First-principles data

* SrNb2O6 (space group Pbcn): DFT (r2SCAN) volume per atom 13.5 A^3/atom; vs expt.: SrNb2O6 (P21/c): volume 13.18 Å³/atom (diffraction)
* Fe3O2(SO4)2 (space group P-1): r2SCAN+U volume per atom 11.6 A^3/atom
* Cs2HfS3 (space group Cmcm): DFT (r2SCAN) volume per atom 33.7 A^3/atom
* YOI (space group P4/nmm): DFT (r2SCAN) volume per atom 24.7 A^3/atom
* LiCr2As2 (space group P-4m2): DFT (r2SCAN) volume per atom 19.8 A^3/atom
* matlockite-type BaIF (space group P4/nmm): DFT (PBE) volume per atom 30.4 A^3/atom; vs expt.: volume 28.74 Å³/atom (diffraction)
* HgTaO3 (space group R-3): r2SCAN+U volume per atom 21.3 A^3/atom
* Li2FeCl5 (space group C2/c): r2SCAN+U volume per atom 20.2 A^3/atom